Simulation summary

## Heusler NbCo2Al, moments aligned in the same direction
LDA results
magnetization M: 0.44 μB/atom
measured: NbCo2Al (Fm-3m): saturation moment per atom = 0.3375 μB

## Y2MnZn4Ga3 (P-4m2)
r2SCAN results
magnetization M: 0.40 μB/atom

## CeCu2Sn2 (I4/mmm)
PBEsol results
magnetization M: 0.14 μB/atom

## Ta4FeCu3 (Pmmm)
r2SCAN results
magnetization M: 0.15 μB/atom

## MgVBr6 (R-3), biaxially strained by +3% in the (0001) plane, cell otherwise fixed
HSEsol results
magnetization M: 0.12 μB/atom

## Co7Al (Fm-3m), +1.6% biaxial strain in the (001) plane, other dimensions held
LDA results
magnetization M: 1.21 μB/atom

## Gd2NBi (P4/nmm)
PBEsol+SOC results
magnetization M: 3.48 μB/atom

## NiAu (R-3m)
AM05 results
magnetization M: 0.21 μB/atom

## Ba3SrFe2Se9 (P3m1), external pressure of 6 GPa
WC results
remark: not the ground state
magnetization M: 0.04 μB/atom

## CaFeF5 (Immm)
r2SCAN results
magnetization M: 0.00 μB/atom

## Ni2MnFe (Pmmm)
r2SCAN results
magnetization M: 1.87 μB/atom

## Mn3Pt7 (C2/m), uniaxial ε_[010] = -3%, ε_⊥ = 0
PBEsol results
magnetization M: 1.19 μB/atom

## Ta2Mn3Al (Cmmm), on the lattice of V2Mn3Al
r2SCAN results
magnetization M: 0.32 μB/atom

## Mn2Pd3Au3 (Pmmm)
HSE06 results
magnetization M: 1.19 μB/atom

## PbCoS2 (P4/nmm), spins alternating (110) planes
GAM results
remark: doubtful
magnetization M: 0.00 μB/atom

## VPtSe3Te (Cm), biaxially strained by +3% in the (100) plane, cell otherwise fixed
HSE06+D3(BJ) results
magnetization M: 0.17 μB/atom

## CrTa4NbC6 (P2/m)
HISS results
magnetization M: 0.21 μB/atom

## Y2CoNi4Si3 (P-4m2), +1% uniaxial strain along [100]
r2SCAN results
magnetization M: 0.24 μB/atom

## FeCo5Zn2 (I4/mmm)
BEEF-vdW results
magnetization M: 1.22 μB/atom

## MnFeCd (Pnma)
r2SCAN results
magnetization M: 2.23 μB/atom

## FePd2PtNi4 (Pm)
PBEsol results
remark: doubtful: it relaxed to a cell whose proportions differ from the given one's by over 8%
magnetization M: 0.82 μB/atom

## UAsTe (P4/nmm), +4.5% biaxial strain in the (001) plane
HISS results
remark: doubtful: the run may have ended in a false, metastable or unconverged electronic or spin state
magnetization M: 0.72 μB/atom
measured: unstrained UAsTe (I4/mmm): saturation moment per atom = 0.43 μB (magnetization)

## Cd2MnO3 (P-3m1)
HSE06 results
magnetization M: 0.83 μB/atom

## Fe2Co7Pt3 (Cm), -3% biaxial strain in the (001) plane
HSE06 results
remark: doubtful: the cells may be in different spin or electronic states, so their differences needn't come from the stated change
magnetization M: 1.75 μB/atom

## CdMoF6 (R-3), +1.6% (0001) biaxial strain
AM05 results
magnetization M: 0.25 μB/atom

## Fe6In2SnPb3 (Imm2), at 9 GPa
r²SCAN+rVV10 results
remark: not the ground state
magnetization M: 1.10 μB/atom

## Mn3CuAl4 (Pmmm), -1.2% (001) biaxial strain
BLYP results
magnetization M: 0.62 μB/atom

## GdCr2Ge2 (I4/mmm), on the lattice of NpCr2Ge2
HSE06 results
magnetization M: 1.42 μB/atom

## Fe2Pt (Fd-3m), moments aligned in the same direction
PBEsol results
magnetization M: 1.69 μB/atom

## HfTi2Cr2N5 (R3m), +2.4% biaxial strain in the (0001) plane
HSE12 results
magnetization M: 0.55 μB/atom

## Rb2TiBr5 (P4/mmm)
PBEsol results
magnetization M: 0.12 μB/atom

## L12 FePd3, external pressure of 5 GPa
r2SCAN results
magnetization M: 1.10 μB/atom
measured: FePd3 (Cu3Au type, Pm-3m) at ambient pressure: saturation moment per atom = 1 μB (approximate value)